Calculated properties

[G0W0 and the Bethe-Salpeter equation, for the lowest exciton, which may be dark or indirect] CsBiGeS4 (P21/c, no. 14), using the r2SCAN-rVV10 relaxed structure (remark: estimated for the indirect exciton, with the direct one at 2.90 eV): calculated Eg (optical) = 2.75 eV [expt.: CsBiGeS4 (monoclinic): band gap 2.28 eV]
[vdW-DF-cx] Cs2Ag2TiS4 (P42/mcm, no. 132): calculated smallest direct gap = 1.83 eV
[vdW-DF3-opt2] Cs2Hg3S4 (Ibam): volume = 29.2 Å^3/atom [expt.: volume 29.19 Å³/atom (293 K, diffraction)]
[DFT (PBE)] BaMnO3 (P63mc, no. 186) (remark: of the electrons alone, at long wavelengths): refractive index = 2.38, birefringence magnitude = 0.786
[revPBE+D3] ZrSiO4 (I41/amd, no. 141): high-frequency relative permittivity = 4.15 [expt.: electronic permittivity 3.84 (zircon, at optical frequencies, approximate)]
[PBE+U] HgCr2S4 (Fd-3m, no. 227): a-axis lattice constant = 10.410 Å [expt.: a = 10.237 Å (spinel)]
[r2SCAN+rVV10] beta-MgMoO4 (C2/m): formation energy from the elements = -2.51 eV per atom [expt.: formation enthalpy -329.9 kcal/mol (298 K)]
[r2SCANh] SbO2 (Pna21, no. 33): calculated smallest direct gap = 3.41 eV [expt.: band gap 3.26 eV (powder, UV-vis absorption at room temperature)]